With MACE-MPA-0 (machine-learned potential), we obtain for Co2Nb in P6_3/mmc a volume of 12.8 Å³/atom. In experiments on Co2Nb (Fd-3m), the volume is 12.95 Å³/atom (diffraction).

With PBEsol, we obtain for Ga2SrBaF10 in Imm2 a volume of 15.7 Å³/atom.

With HSE06, we obtain for Co5Ta4P5 in I-4 (pressure: 4 GPa) a computed smallest direct gap of 2.010 eV.

Calculations on Sn3Si2 in R-3m (+2% (0001) biaxial strain) with GFN1-xTB (tight binding) yield a volume of 29.3 Å³/atom.

Calculations on Ba4SbTe2Br in I4/mmm with PBEsol yield an elastic constant C33 of 61.75 GPa, an elastic constant C44 of 9.93 GPa, a Poisson's ratio (Hill average) of 0.262, a longitudinal speed of sound in a polycrystal of 3.159 km/s, a transverse speed of sound in a polycrystal of 1.793 km/s and an elastic Debye temperature of 172.0 K.

Calculations on CeNi in Cmcm (-0.5% uniaxial strain along [010]) with r2SCAN yield a volume of 20.0 Å³/atom.

Calculations on MgSr2Te3 in P-3m1 (P3m1 chemical order, 17% hetero-pairs) with PBEsol yield an energy relative to the P-3m1 order with 33% unlike pairs of 3.837 meV/atom.

Calculations on CrTi3Te6 in R-3 with PET-OMat-S (machine-learned potential) yield a bulk modulus of 35 GPa.